Computed values

| crystal | symmetry | system | method | calculated smallest direct gap [eV] | experimental value |
|---|---|---|---|---|---|
| AlCoO3 | R-3 | P = 9 GPa | GW (G0W0 from PBE) | 2.498 | - |
| O4PdSe | C2/c | under +1.2% shear between [100] and [010] | DFT-PBEsol | 1.436 | - |
| AlLaO6PbZr | F-43m | - | HSE03 | 4.519 | - |
| GaN5O14 | I-4 | +3% (001) biaxial strain | HSE06@PBE | 3.831 | - |
| MgBrI | P3m1 | +1.6% uniaxial strain along [11-20] | GW (G0W0 from PBE) | 4.824 | - |
| MgO2Zn | P3m1 | +0.5% (0001) biaxial strain | mBJ | 3.321 | MgO2Zn (alloy, P63mc): band gap 4.5 eV (film) |
| O4TeZr | Cmmm | - | GW (G0W0 from PBE) | 2.381 | - |
| Cd2O4Si | Pbam | - | DFT-PBE | 1.106 | - |
| Ge3Hf3N8 | P-6 | - | HSE06@PBE | 2.902 | - |
| cubic O3PbZr | - | - | PBE+U | 2.446 | - |
| PtS2Se2Sn | - | 2D form, +2.4% equibiaxial in-plane strain | HSEsol | 2.087 | - |
| wurtzite SiGe | P63mc | - | PW91 | 0.355 | - |